MACE-MPA-0 (machine-learned potential) run on Hg3ZnSe2Te2 [R3m, No. 160] finished: bulk modulus = 39 GPa
MACE-MPA-0 (machine-learned potential) run on LuCuCoP2 [I-4m2, No. 119] finished: elastic constant C44 = 67.59 GPa, Poisson's ratio (Hill average) = 0.304, longitudinal speed of sound in a polycrystal = 5.246 km/s, transverse speed of sound in a polycrystal = 2.785 km/s, elastic Debye temperature = 385.8 K
DFT-LDA run on KHgC2N2I [Cmcm, No. 63], substitutional Ga impurity at the Hg site, sublattice concentration 1/6 (remark: doubtful: it includes the strain energy of another functional's geometry) finished: substitution energy = 0.38 eV
vdW-DF3-opt2 run on BaPd2Al [R-3m] finished: density of states within about 0.4 eV of the Fermi level = 0.456 states/eV per atom
r2SCAN meta-GGA run on TlCdSb (010) [Pnma, No. 62], 4.9 Å slab finished: mean distance to the nearest neighbour = 2.907 Å, distance between the film's outermost nuclei = 2.880 Å, shortest distance between two atoms = 2.782 Å
DFT (PBEsol) run on Cd8O5SeTe2 [Pmm2, No. 25] finished: calculated band gap = 0.00 eV
HSE06 hybrid DFT run on YO2 (010) [C2/m, No. 12], 3.7 Å slab finished: surface energy = 1.23 J/m2
r²SCAN+rVV10 run on In6ReO12 [R-3, No. 148], neutral O monovacancy (4-fold site), 38-atom supercell finished: net spin moment of the cell = 2 μB, largest spin moment on one atom = 0.492 μB
SevenNet-l3i5 (machine-learned potential) run on NaLiNb2Se4 [P-3m1, No. 164], neutral Na monovacancy, 32-atom supercell, elemental reference states finished: formation energy = 0.96 eV
BEEF-vdW run on MoNi4 (101) [I4/m, No. 87], 6.0 Å slab finished: calculated band gap = 0.00 eV [lab value: bulk MoNi4 (I4/m): band gap 0 eV (metallic, no gap)]
HSE06 hybrid DFT run on GdTe2 (100) [P4/nmm, No. 129], 6.6 Å slab finished: spin polarisation near the Fermi level = -9.80 %, largest spin moment on one atom = 7.117 μB
DFT (PBEsol) run on Ti2MoGe6 [C222, No. 21], substitutional Nb impurity at the Ti site, sublattice concentration 1/8 finished: density of states within about 0.4 eV of the Fermi level = 0.368 states/eV per atom
HSE12s run on La6SbBi5 (010) [C2/m, No. 12], 20.8 Å slab (remark: doubtful: it includes the strain energy of another functional's geometry) finished: surface energy = 0.93 J/m2
DFT (PBEsol) run on ZrTi3Fe2As3 [Amm2] finished: density of states within about 0.4 eV of the Fermi level = 0.801 states/eV per atom, spin polarisation near the Fermi level = -17.65 %, shear modulus (Hill average) = 82.02 GPa, Young's modulus (Hill average) = 211.2 GPa, highest zone-centre vibration of the computed cell = 363.0 cm⁻¹, largest spin moment on one atom = 1.160 μB
DFT (PBEsol) run on rock-salt NbC [Fm-3m], Cu substituting for Nb, 1 in 16 finished: density of states within about 0.4 eV of the Fermi level = 0.409 states/eV per atom
DFT (PBEsol) run on AgBO2 [C2/c, No. 15] finished: volume = 12.1 Å³/atom
vdW-DF-C09 run on Hf2ZrMo3N6 (10-10) [P-62m, No. 189], 13.2 Å slab (remark: doubtful: it includes the strain energy of another functional's geometry) finished: surface energy = 2.74 J/m2
DFT-LDA run on Ti3FeIr2 (110) [P4/mmm, No. 123], 10.3 Å slab (remark: doubtful: it includes the strain energy of another functional's geometry) finished: surface energy = 2.72 J/m2
r²SCAN+D3(BJ) run on WMoS3Te [Cm, No. 8], two-dimensional structure, 2 ML finished: cleavage energy = 0.51 J/m2
DFT (PBEsol) run on Au6AgIn2 (100) [P4_2/mnm, No. 136], 17.8 Å slab finished: density of states within about 0.2 eV of the Fermi level = 0.330 states/eV per atom
SevenNet-0 (machine-learned potential) run on RhPd3As8 (0001) [R-3, No. 148], 6.9 Å slab (remark: doubtful: the cells may differ in a second way, such as a distortion that only some of them made, so their differences needn't come from the stated change) finished: surface energy = 0.78 J/m2
DFT-LDA run on Cs4Cu3AgO4 [Fmm2] finished: electron effective mass = 0.40 m_e
r2SCAN meta-GGA run on Ti3Cu4 [I4/mmm, No. 139], substitutional Mg impurity at the Ti site (10-fold site), sublattice concentration 1/15 finished: lattice constant a = 3.115 Å, lattice constant c = 19.81 Å, mean distance from the doped site to its 10 nearest neighbours = 2.660 Å, change in volume per atom = 0.206 %
r²SCANh run on monoclinic Ag2CO3 finished: calculated widest gap near the Fermi level = 1.621 eV, calculated gap between filled and empty levels = 1.621 eV [lab value: band gap 2.5 eV (monoclinic)]